{"formula": "zirconium germanide Zr2Ge3", "sg": "No. 119", "xc": "r²SCAN", "volume [Å³ per atom]": 18.5}
{"formula": "lutetium iron carbide LuFeC", "sg": "No. 131", "xc": "GGA-PBEsol", "volume [Å³ per atom]": 13.9}
{"formula": "Sr3VSb3", "sg": "Pnma", "xc": "r²SCAN", "volume [Å³ per atom]": 33.9}
{"formula": "Nb7Ge", "sg": "P4/mmm", "case": "no spin", "xc": "r²SCAN", "volume [Å³ per atom]": 17.6}
{"formula": "Ca3La2N4", "sg": "Cc", "xc": "r²SCAN", "volume [Å³ per atom]": 19.5}
{"formula": "mercury beryllium selenide HgBe4Se5", "sg": "No. 36", "xc": "r2SCAN+rVV10", "volume [Å³ per atom]": 19.0}
{"formula": "Ba5CAs2", "sg": "No. 87", "xc": "r²SCAN", "volume [Å³ per atom]": 37.2}
{"formula": "Y6C3N2", "sg": "No. 12", "xc": "r2SCAN+rVV10", "volume [Å³ per atom]": 17.5}
{"formula": "Hf-Ir-Be compound HfIrBe4", "sg": "No. 216", "xc": "r²SCAN", "volume [Å³ per atom]": 10.8}
{"formula": "niobium vanadium oxide Nb2VO5", "sg": "No. 14", "xc": "r2SCAN+U", "volume [Å³ per atom]": 11.3}
{"formula": "yttrium silicide Y5Si2", "sg": "No. 26", "xc": "r²SCAN", "volume [Å³ per atom]": 27.4}
{"formula": "strontium aluminum oxide Sr2Al6O11", "sg": "No. 58", "xc": "r²SCAN", "volume [Å³ per atom]": 11.8, "measured": "volume = 11.84 Å³/atom (diffraction)"}